Computed values

spinel CdCr2S4 (space group No. 227), under biaxial strain of -0.5% in the (001) plane / HSE / largest spin moment on one atom: 2.871 μB [experiment: unstrained CdCr2S4 (normal cubic spinel, Fd-3m): ordered moment 3 μB (single crystal, for Cr, 2 K, SQUID magnetometry)]
Zn2Cr3CoO8 (space group C2/m) / PBE+U / largest spin moment on one atom: 2.940 μB
Ti3NbFe2B (space group No. 227) / GGA-PBE / largest spin moment on one atom: 0.010 μB
K2SrCo2F8 (space group No. 166) / r²SCAN / largest spin moment on one atom: 2.700 μB
NaFeAs2O7 (space group C2) / r²SCAN / largest spin moment on one atom: 4.180 μB
SrMnSnO4 (space group No. 19) / r²SCAN / largest spin moment on one atom: 4.480 μB
LaTi2NbO7 (space group No. 63), in the LaY2NbO7 lattice / GGA-PBE / largest spin moment on one atom: 0.633 μB
Eu2CdZn (space group No. 123), P = 2 GPa / LDA (VWN) / largest spin moment on one atom: 6.733 μB